Computed values

Task: estimate the PBEsol result for Ti4TaNb2Al9 (space group Pmmm) (under biaxial strain of +1% in the (010) plane).
Answer: density of states N(E) averaged over approximately E_F ± 0.4 eV 0.607 states/eV per atom

Q: What does PBE+U give for CaErMn2O5 (space group Pmc2_1)?
A: The ΔE_f is -2.77 eV atom⁻¹.

Q: What does LDA give for SrPbSnTiO6 (space group I-4) (under biaxial strain of -1.5% in the (100) plane) (remark: doubtful)?
A: The CBM effective mass is 1.08 m_0.

Task: estimate the rVV10 result for SnGeS2 (space group Pmn2_1).
Answer: a-axis length 3.896 Å, b-axis length 11.11 Å, c-axis length 4.446 Å, calculated density 4.409 g/cm³, average nearest-neighbour interatomic distance 2.577 Å and minimum first-shell coordination distance d_min of S 2.477 Å

Q: What does r2SCAN give for Sc2SnO5 (space group Cmcm) (remark: doubtful: it includes the strain energy of another functional's geometry)?
A: The ΔE_f is -3.13 eV atom⁻¹.

Q: What does PBEsol give for In2Ga2SSe3 (space group P3m1) (under biaxial strain of -1% in the (0001) plane)?
A: The harmonic mean of the directional hole effective masses is 0.373 m_0.

Task: estimate the PBE result for orthorhombic tridymite (SiO2) (space group C222_1) (uniaxially strained by -2.4% along [100]).
Answer: total (electronic + ionic) dielectric constant 4.0
In the lab, unstrained SiO2 (amorphous, vitreous silica) shows a static permittivity of 3.8 (293 K).

Task: estimate the PBE result for NiAs (space group Fm-3m).
Answer: atomic volume 14.9 A^3/atom
As measured, NiAs (P63/mmc) has a volume of 14.07 Å³/atom (diffraction).